La3Au3Sb4 (I-43d, No. 220)
functional: GW (G₀W₀@HSE06)
calculated band gap Eg: 1.11 eV
expt.: band gap = 0.15 eV (polycrystal, optical reflectivity)